Computed values

Within DFT-LDA, HfZr3O8 in #38 is found to have a calculated widest gap in the density of states around EF of 4.057 eV and a calculated energy gap between occupied and unoccupied states of 4.057 eV.

Al5P2As3 in #160 was studied in MACE-MPA-0+D3(BJ) (machine-learned potential), where its wavenumber of the lowest-lying optical phonon at the Brillouin zone centre (negative if imaginary) equals 55.61 cm⁻¹.

Within DFT-LDA, the (001) surface plane of Sr2AuC in #63 (film thickness 12.5 Å) is found to have an electronic density of states near the Fermi level (within about 0.2 eV) of 0.884 states/eV per atom.

TaWC in #156 was studied in DFT (PBEsol), where its heat of formation equals -0.39 eV per atom.

Within DFT (r2SCAN), a (100) film of Zr3Si2 (about 11 Å thick, with As for the outermost Si) is found to have an electron work function of 3.72 eV.

GeBi2Te4 in #160 was studied in rev-vdW-DF2, where its cell volume per atom equals 32.6 Å^3/atom. Measurements on GeBi2Te4 (R-3m) find a volume of 29.61 Å³/atom (diffraction).

Within rVV10, a sheet of PbSnSe2Te in #160 (1-layer) is found to have an electronic density of states near the Fermi level (within about 0.2 eV) of 0.482 states/eV per atom.

Within PET-MAD-S 1.6 (machine-learned potential), the (100) surface plane of MgCuSe2 in #31 (film thickness 4.0 Å) is found to have an E_surf of 0.39 J m⁻².

CdBiO2Cl in #11 was studied in PBE+D3(BJ), where its cell length a equals 6.094 angstrom, its lattice constant b equals 4.190 angstrom, its length of lattice vector c equals 7.595 angstrom, its volumetric mass density equals 6.775 g/cc, its avg. NN distance rNN equals 2.256 angstrom and its conventional-cell β equals 100.6 °. In experiments on CdBiO2Cl (P21/m), a = 7.588, b = 4.14, c = 6.059 Å (293 K, powder X-ray diffraction, on the paper's own axes).

cubic perovskite CsCdBr3 in #221 was studied in rev-vdW-DF2 (remark: doubtful), where its mh* (harmonic average over directions) equals 1.170 mₑ.

Within PBE+D3(BJ), a sheet of MoWS4 in #12 (1-layer) is found to have a cleavage energy of 0.54 J m⁻².

Within DFT-LDA, IrInBi in #216 is found to have a cell length a of 6.449 angstrom, a volumetric mass density of 12.78 g/cc, an avg. NN distance rNN of 2.793 angstrom and a shortest interatomic contact of 2.793 angstrom.